Calculations on the magnesium zinc oxide MgZnO2 in P4mm, No. 99 (-1.5% uniaxial strain along [001]) with DFT-r2SCAN yield a calculated energy gap of 2.7 eV. Experiment gives MgZnO2 (alloy, P63mc) a band gap of 4.5 eV (film).
Calculations on Pt2Pd3Ge2Sn3 in P3m1, No. 156 (at 2 GPa) with optB88-vdW yield a mean density of states in a window of roughly ±0.2 eV centred on E_F of 0.452 states/eV per atom.
Calculations on the cobalt nickel silicide CoNiSi2 in Pmc21, No. 26 (-1.6% biaxial strain in the (001) plane) with PET-OMat-S (machine-learned potential) yield a volume per atom of 12 Å³ per atom.
Calculations on the chromium tantalum telluride CrTaTe4 in P2/m, No. 10 with DFT (LDA) yield a mean density of states in a window of roughly ±0.2 eV centred on E_F of 0.456 states/eV per atom, a degree of spin polarisation around E_F of -2.12 % and a maximum spin magnetic moment on a single atom of 2.449 μ_B.
With HSE06@PBE, we obtain for ZrS3 (zirconium trisulfide) in P21/m, No. 11 (+1% biaxial strain in the (001) plane) a calculated E_g^dir of 2.233 eV. As measured, unstrained ZrS3 (ZrSe3 type, P21/m) has a smallest direct gap of 2.57 eV (single crystal, E perpendicular to b, optical absorption).
With DFT-r2SCAN, we obtain for TeMoO6 in P4/mbm, No. 127 (at 10 GPa) a volume per atom of 12 Å³ per atom.
Calculations on L10 NiMn in P4/mmm, No. 123 with DFT-PBE yield a mass density of 7.584 g/cm^3, an average nearest-neighbor distance of 2.529 angstrom, an a-axis lattice constant of 2.876 angstrom, a c of 3.007 angstrom and a ⟨d_NN⟩ (Mn site, 12-fold coordination) of 2.645 angstrom. When NiMn (P4/mmm) is measured, a = 2.61, c = 3.49 Å (diffraction).
With DFT-PBE, we obtain for hexagonal vanadium diboride a mean density of states in a window of roughly ±0.2 eV centred on E_F of 0.393 states/eV per atom and a mean Fermi velocity ⟨v_F⟩ of 5.040 10⁵ m/s.